Computed values

Calculations on Mn₂FeZn (No. 123) with DFT-r2SCAN (remark: doubtful: the cell isn't fully relaxed) yield a cell volume per atom of 13 Å3/atom. Calculations on Mg₃Cd (No. 225) with SevenNet-0 (machine-learned potential) yield a cell volume per atom of 22 Å3/atom. Calculations on Na₂MoOF₅ (No. 107) with DFT-HSE06 yield a cell volume per atom of 18 Å3/atom. Calculations on Pd2CuIn (I4/mmm) with r²SCAN+rVV10 yield a cell volume per atom of 15 Å3/atom. With DFT-PBEsol, we obtain for Ge₄Si₃C (No. 6) ((100) in-plane biaxial strain of -3.6%) a cell volume per atom of 18 Å3/atom. With rVV10, we obtain for W₂C₃ (No. 194) a cell volume per atom of 10 Å3/atom. With r²SCAN+rVV10, we obtain for InGaBP₃ (No. 186) ((0001) in-plane biaxial strain of -1%) a cell volume per atom of 19 Å3/atom. With DFT-PBEsol, we obtain for Zr₂VAl₃ (No. 166) a cell volume per atom of 17 Å3/atom. With r²SCANh, we obtain for Cs₄Na₂PAs (No. 187) a cell volume per atom of 40 Å3/atom. Measurements on NbPd3 (I4/mmm) find a volume of 15.01 Å³/atom (diffraction). With DFT-r2SCAN, we obtain for NbPd₃ (No. 194) a cell volume per atom of 15 Å3/atom. In the lab, unstrained Bi2Ti4O11 (C2/m) shows a volume of 12.24 Å³/atom (diffraction). With DFT-r2SCAN, we obtain for bismuth tetratitanate (Bi₂Ti₄O₁₁) (No. 12) (ε_[010] = -1%, uniaxial) a cell volume per atom of 12 Å3/atom. With DFT-r2SCAN, we obtain for Al₄GaSb₄As (No. 44) a cell volume per atom of 28 Å3/atom. Calculations on Y₄CNS₂ (No. 10) with rev-vdW-DF2 yield a cell volume per atom of 18 Å3/atom. With WC, we obtain for molybdenum dinitride (MoN₂) (No. 194) (at 5 gigapascals) a cell volume per atom of 9 Å3/atom. With PBEsol+D3(BJ), we obtain for B₂BrI₅ (No. 6) (at 8 gigapascals) a cell volume per atom of 24 Å3/atom. Calculations on Nb3Co2In3 (P-62m) with DFT-r2SCAN yield a cell volume per atom of 17 Å3/atom. As measured, BaAl2O4 (P6322) has a volume of 14.88 Å³/atom (diffraction). With DFT-r2SCAN, we obtain for barium aluminum oxide (BaAl₂O₄) (No. 5) (remark: doubtful) a cell volume per atom of 15 Å3/atom. With PET-MAD-S 1.6 (machine-learned potential), we obtain for SnGeN₂ (No. 122) a cell volume per atom of 14 Å3/atom. Calculations on Li4CuSi (P4/mmm) with DFT-PBEsol yield a cell volume per atom of 18 Å3/atom. Measurements on InAs (F-43m) find a volume of 27.79 Å³/atom (diffraction). With PET-OMAD-S (machine-learned potential), we obtain for indium monoarsenide (InAs) (No. 194) a cell volume per atom of 23 Å3/atom. Measurements on As2Se3 (P21/c) find a volume of 25.93 Å³/atom (diffraction). With SevenNet-l3i5+D3(BJ) (machine-learned potential), we obtain for diarsenic triselenide (As₂Se₃) (No. 164) a cell volume per atom of 23 Å3/atom. Calculations on TiSnTaSe₆ (No. 156) ((101̄0) in-plane biaxial strain of -1%) with HSE06+D3(BJ) yield a cell volume per atom of 21 Å3/atom. With DFT-PBEsol, we obtain for LiSe (Immm) a cell volume per atom of 19 Å3/atom. Calculations on Ir2ZnZr (I4/mmm) with r²SCAN+SOC yield a cell volume per atom of 16 Å3/atom. Calculations on Ga4Bi3Sb (P-43m) with DFT-r2SCAN yield a cell volume per atom of 31 Å3/atom. With DFT-r2SCAN, we obtain for BaLaPd₂P₂ (No. 12) a cell volume per atom of 23 Å3/atom. Calculations on Cs₃RbAu₂P₂ (No. 6) with DFT-r2SCAN yield a cell volume per atom of 34 Å3/atom. Calculations on Rb₆Cl₂I₃Br (No. 5) with MACE-MPA-0 (machine-learned potential) yield a cell volume per atom of 45 Å3/atom. Calculations on RhPdCuAl (No. 216) ((111) in-plane biaxial strain of +1%) with r²SCAN+D3(BJ) yield a cell volume per atom of 13 Å3/atom. With DFT-PBEsol, we obtain for TiNbRuAl₅ (No. 123) a cell volume per atom of 15 Å3/atom. With SCAN+rVV10, we obtain for LaCoAs (No. 109) a cell volume per atom of 21 Å3/atom. With r²SCAN+D3(BJ), we obtain for H₂InF₅ (No. 1) a cell volume per atom of 12 Å3/atom.